In the lab, TaCuN2 (R-3m) shows a volume of 12.38 Å³/atom (293 K, diffraction). Calculations on delafossite TaCuN₂ in #166 with HSE yield a volume of 12.4 Å³/atom. With r²SCAN, we obtain for monoclinic Na₂SiSe₃ in #12 a volume of 28.8 Å³/atom. With r²SCAN, we obtain for orthorhombic ordered Ba₀.₂₅Sr₀.₇₅O₂ in #65 a volume of 14.7 Å³/atom. Calculations on rhombohedral Fe₂CdO₄ in #160 with r²SCAN yield a volume of 11.8 Å³/atom.